crystal & symmetry & method & result & expt. \\
\hline
SrCdHf2O6 & R3 & r²SCAN+rVV10 & mass density 7.88 g/cm^3; decomposition energy (negative if stable) 65 meV/atom; cohesive energy per atom 6.60 eV/atom & - \\
copper zinc tin selenide & No. 121 & r2SCAN & elastic shear modulus 27 GPa; elastic modulus (E) 70 GPa & - \\
Gd3ZrSbAs3 & No. 221 & r2SCAN & average volume per atom 25.3 Å^3/atom & - \\
NaOsO3 & Pnma & PBE & calculated band gap Eg 0.13 eV & band gap = 0.1 eV (extrapolated to 0 K, by optical conductivity) \\